| Compound | Symmetry | System | Functional | Remark | Result | lab value |
|---|---|---|---|---|---|---|
| anti-ThCr2Si2-type La2BiO2 | - | substitutional carbon on the oxygen site (CO), 25% C substitution | GGA-PBEsol | - | c 14.47 Å; mean distance between the dopant and its 4 nearest neighbours 2.366 Å; change in average atomic volume 8.515 % | - |
| CuS2 | Pa-3 | - | PW91 | - | DOS near E_F (about ±0.4 eV) 0.484 states/eV per atom | - |
| TiCoSi (100) | No. 62 | 12.1 Å thick | GGA-PBEsol | - | E_surf 2.95 J m⁻² | - |
| scheelite-type PbWO4 | I41/a | (001) surface, 8.7 Å film | PET-OMat-S (machine-learned potential) | - | E_surf 0.25 J m⁻² | - |
| CdZnSSe | R3m | B substitutional on Zn (next to 4 S), 1/8 substitution | r²SCAN | - | calculated max. energy gap near E_F 1.109 eV; calculated HOMO-LUMO gap 0.000 eV | Cd0.5Zn0.5S0.5Se0.5 (wurtzite, P63mc): band gap 2.45 eV (film, 300 K, optical transmission) |
| Ba4Zr3TiO12 | No. 229 | - | GGA-PBEsol | - | mixing energy relative to BaTiO3 and BaZrO3 in the Pm-3m structure 7.968 meV per atom | - |
| ThRu2 | I41/amd | neutral Th-on-Ru antisite, under +1% of biaxial strain in the (001) plane, 24-atom cell, Th-rich | PET-OMat-S (machine-learned potential) | - | defect formation enthalpy ΔH_f 0.40 eV | - |
| InGa2Al2Sb5 | R3m | - | PET-OMAD-S (machine-learned potential) | - | bulk modulus 48 GPa | - |
| O3-NaTiO2 (11-20) | - | 7.5 Å thick | GGA-PBE | - | E_surf 0.99 J m⁻² | - |
| wurtzite ZnO (10-10) | No. 186 | 11.2 Å thick | r²SCAN | - | mean distance to the closest neighbouring atom 1.923 Å; film thickness (nucleus to nucleus) 9.372 Å; shortest nearest-neighbor distance 1.851 Å | - |
| ZrN | - | (10-10) film, about 8 Å thick, with Hf for the outermost Zr | GGA-PBEsol | - | mean distance to the closest neighbouring atom 2.214 Å; thickness between the outermost atoms 6.810 Å; substituent–host nearest-neighbor distance in the film 2.171 Å | - |
| InP | No. 119 | substitutional lead on the indium site (PbIn), biaxial ε_∥ = -0.5% on (001), doping level 1/16 | rSCAN | doubtful | total spin moment per cell 0.500 Bohr magnetons; largest local spin magnetic moment μ_spin 0.052 Bohr magnetons | - |